Calculated properties

1. CuF₇SrZn in Pnma, No. 62: r2SCAN average volume per atom 12 Å³/atom
2. Ga₂Pt₂Te₅ in P3̄m1, No. 164, ISPIN = 1: r2SCAN+rVV10 average volume per atom 27 Å³/atom
3. O₂ScZn in Pc, No. 7: r2SCAN average volume per atom 13 Å³/atom
4. FFe₃NiO₅ in C2, No. 5: r2SCAN+U average volume per atom 10 Å³/atom
5. AlS₃SeV in Cm, No. 8: r2SCAN+rVV10 average volume per atom 20 Å³/atom
6. La₃SbSe₄Sr in P2/m, No. 10: r2SCAN average volume per atom 35 Å³/atom
7. γ-GaSe in R3m: r2SCAN+rVV10 average volume per atom 25 Å³/atom; vs measured: GaSe (P63/mmc): volume = 24.24 Å³/atom (diffraction)
8. BOV₃ in Cmcm, No. 63: PBEsol average volume per atom 10 Å³/atom
9. CoHLiO₅P in P1̄, No. 2: r2SCAN+U average volume per atom 9 Å³/atom
10. Al₂LaV in Pmma, No. 51: r2SCAN average volume per atom 22 Å³/atom
11. As₈O₂₁ in C2, No. 5, ISPIN = 1: r2SCAN average volume per atom 12 Å³/atom
12. CoAl2TiO6 in P63mc: r2SCAN+U average volume per atom 10 Å³/atom
13. Ag₅Bi₃Sr in P6mm, No. 183: r2SCAN average volume per atom 25 Å³/atom
14. NiW in P4/nmm, No. 129: r2SCAN average volume per atom 13 Å³/atom
15. FeMoO4 in Cmmm: r2SCAN+U average volume per atom 11 Å³/atom
16. Zr7B8N3 in R3m: r2SCAN average volume per atom 11 Å³/atom
17. MnPd₄ in I4/m, No. 87: r2SCAN average volume per atom 15 Å³/atom
18. Ni₃O₅Ti in P1̄, No. 2: r2SCAN+U average volume per atom 10 Å³/atom
19. GaLaO₂ in C2/m, No. 12: r2SCAN average volume per atom 18 Å³/atom
20. AlCo₄Fe₂Ge in Amm2, No. 38: r2SCAN average volume per atom 11 Å³/atom
21. BiSb2Se5 in P63/mmc: r2SCAN+rVV10 average volume per atom 28 Å³/atom
22. bixbyite O₃Ti₂ in Ia3̄, No. 206: r2SCANh average volume per atom 11 Å³/atom; vs measured: O3Ti2 (R-3c): volume = 10.53 Å³/atom (diffraction)
23. Ga4Si in I41/a: r2SCAN average volume per atom 19 Å³/atom
24. BaWC2 in P1: r2SCAN+rVV10 average volume per atom 20 Å³/atom
25. Ni₄P₃Ti₂ in Pm, No. 6: r2SCAN+rVV10 average volume per atom 12 Å³/atom
26. B₄BeV₄ in I4/mmm, No. 139: r2SCAN average volume per atom 9 Å³/atom
27. Ag₂GeIn in Pmma, No. 51: r2SCAN average volume per atom 20 Å³/atom
28. CuTe₂Y in P3m1, No. 156: r2SCAN average volume per atom 28 Å³/atom
29. anatase O₂Ti: r2SCAN+rVV10 average volume per atom 11 Å³/atom; vs measured: volume = 11.36 Å³/atom (diffraction)
30. As₂S₃Sc₄ in Immm, No. 71: r2SCAN+rVV10 average volume per atom 21 Å³/atom
31. Au₄La₂O₂Ti in P1̄, No. 2: r2SCAN average volume per atom 19 Å³/atom
32. Cs2NiFeO4 in P21: r2SCAN+U average volume per atom 18 Å³/atom